First-principles data

Na2HOCl (space group P21/m); GGA-PBEsol; computed band gap: 3.82 eV
Br5Ca2CdI (space group Cm, #8); HSE06+D3(BJ); computed band gap: 3.75 eV
CdMgSe4Zn2 (space group R3m, #160); GGA-PBEsol (remark: doubtful); mean electronic relative permittivity: 6.839; long-wavelength refractive index (mean over directions): 2.615
Mo4TaTi3 (space group Pmm2, #25), on the lattice of TaW3Mo4; HSEsol; density of states within about 0.2 eV of the Fermi level: 0.829 states/eV per atom
Ba2TlAlO5 (space group Imma); GGA-PBEsol; formation energy: -2.32 eV/atom
B2C2Mg (space group Pnnm, #58); GGA-PBEsol; computed band gap: 1.20 eV
Ga3InSb4 (space group Pmm2, #25); GGA-PBEsol; formation energy: -0.10 eV/atom
Pb4PBiO (space group I4mm); LAK; density of states within about 0.2 eV of the Fermi level: 0.099 states/eV per atom
TiPt2Se6 (space group P-3m1), at 4 GPa; HSE06+D3(BJ); computed band gap: 0.00 eV
La2Sc3P4As (space group Imm2), +0.8% biaxial strain in the (010) plane; MN15-L; density of states within about 0.2 eV of the Fermi level: 0.075 states/eV per atom
Mo3PtSe8 (space group R-3, #148); WC; magnetic moment: 0.31 μB/atom
MgCdTe2 (space group P-4m2), at 1 GPa; GGA-PBEsol; computed smallest direct gap: 1.506 eV
BrHIY (space group P63mc, #186); RS-DDH; computed band gap: 4.58 eV
In3AlPAs3 (space group Pmm2), at 4 GPa; r2SCAN+SOC; volume: 24.8 Å³/atom
AgInSc2 (space group P4/mmm, #123), at 1 GPa; GGA-PBEsol; volume: 20.3 Å³/atom
inverse Heusler CoFe2Si; HSE (remark: doubtful: the run may have ended in a false, metastable or unconverged electronic or spin state); magnetic moment: 1.60 μB/atom [observed: saturation moment per atom = 1.3 μB (polycrystal, 1.8 K, SQUID magnetometry)]